iron gallium germanide Fe5GaGe2 in I4/mmm
functional: DFT-r2SCAN
site magnetic moment (max.): 2.80 μ_B
magnetization: 1.52 T
magnitude of the spin polarization at the Fermi level: 40 %
energy gain of the FM state over the most stable alternative spin configuration: 64 meV per magnetic atom

potassium lithium manganese hydride K2LiMnH6 in Fm-3m
functional: DFT-r2SCAN
site magnetic moment (max.): 3.10 μ_B
magnetization: 0.38 T
magnitude of the spin polarization at the Fermi level: 100 %
energy gain of the FM state over the most stable alternative spin configuration: 60 meV per magnetic atom

Nb3Fe8Al in P3m1
functional: DFT-r2SCAN
remark: the magnetic order is undecided
site magnetic moment (max.): 2.53 μ_B
magnetization: 1.17 T
magnitude of the spin polarization at the Fermi level: 29 %
energy gain of the FM state over the most stable alternative spin configuration: 2 meV per magnetic atom

MnNi4Al3 intermetallic in Im-3m
functional: DFT-r2SCAN
site magnetic moment (max.): 3.63 μ_B
magnetization: 0.00 T
magnitude of the spin polarization at the Fermi level: 0.00 %
energy gain of the FM state over the most stable alternative spin configuration: -17 meV per magnetic atom

yttrium vanadium oxide Y5V2O12 in P-1
functional: r²SCAN+U
site magnetic moment (max.): 0.40 μ_B
magnetization: 0.00 T
energy gain of the FM state over the most stable alternative spin configuration: -4 meV per magnetic atom

V5Mn4Os intermetallic in P4/mmm
functional: DFT-r2SCAN
site magnetic moment (max.): 2.72 μ_B
magnetization: 0.05 T
magnitude of the spin polarization at the Fermi level: 7 %

K2V3O8 fresnoite
functional: DFT-r2SCAN
remark: the magnetic order is undecided
site magnetic moment (max.): 0.61 μ_B
magnetization: 0.06 T
energy gain of the FM state over the most stable alternative spin configuration: 0.0 meV per magnetic atom
observed: ordered moment 0.72 μB (single crystal, for V, 1.6 K, single-crystal neutron diffraction)

MnAl3 in I4/mmm
functional: DFT-r2SCAN
site magnetic moment (max.): 2.90 μ_B
magnetization: 0.00 T
magnitude of the spin polarization at the Fermi level: 0.00 %
energy gain of the FM state over the most stable alternative spin configuration: -39 meV per magnetic atom

praseodymium manganese cobalt silicide PrMnCoSi2 in I-4m2
functional: DFT-r2SCAN
remark: 4f moments left out
site magnetic moment (max.): 3.19 μ_B
magnetization: 0.00 T
magnitude of the spin polarization at the Fermi level: 0.00 %
energy gain of the FM state over the most stable alternative spin configuration: -20 meV per magnetic atom

Ti4VN4 in I4/m
functional: DFT-r2SCAN
site magnetic moment (max.): 1.22 μ_B
magnetization: 0.17 T
magnitude of the spin polarization at the Fermi level: 36 %
energy gain of the FM state over the most stable alternative spin configuration: 31 meV per magnetic atom

ilmenite-type NiMnO3
functional: r²SCAN+U
site magnetic moment (max.): 2.57 μ_B
magnetization: 0.25 T
energy gain of the FM state over the most stable alternative spin configuration: -62 meV per magnetic atom
observed: ordered moment 2.2 μB (for Mn, neutron diffraction), saturation magnetisation 0.126 T (ilmenite, 298 K)

Ba5Mn5O14 in Ama2
functional: DFT-r2SCAN
site magnetic moment (max.): 3.00 μ_B
magnetization: 0.00 T
energy gain of the FM state over the most stable alternative spin configuration: -83 meV per magnetic atom

MnCoAl5 intermetallic in P4/mmm
functional: DFT-r2SCAN
remark: the magnetic order is undecided
site magnetic moment (max.): 3.48 μ_B
magnetization: 0.39 T
magnitude of the spin polarization at the Fermi level: 6 %
energy gain of the FM state over the most stable alternative spin configuration: 2 meV per magnetic atom

Mn2FeGa3 intermetallic in P4/mmm
functional: DFT-r2SCAN
site magnetic moment (max.): 3.38 μ_B
magnetization: 0.00 T
magnitude of the spin polarization at the Fermi level: 0.00 %
energy gain of the FM state over the most stable alternative spin configuration: -68 meV per magnetic atom

gallium iridium oxide GaIr2O6 in P321
functional: DFT-r2SCAN
remark: the magnetic order is undecided
site magnetic moment (max.): 0.54 μ_B
magnetization: 0.00 T
magnitude of the spin polarization at the Fermi level: 0.00 %
energy gain of the FM state over the most stable alternative spin configuration: -2 meV per magnetic atom

La2Mn2O3Se2 in I4/mmm
functional: DFT-r2SCAN
site magnetic moment (max.): 3.92 μ_B
magnetization: 0.00 T
energy gain of the FM state over the most stable alternative spin configuration: -172 meV per magnetic atom
observed: ordered moment 4.147 μB (for Mn, 6 K, neutron powder diffraction)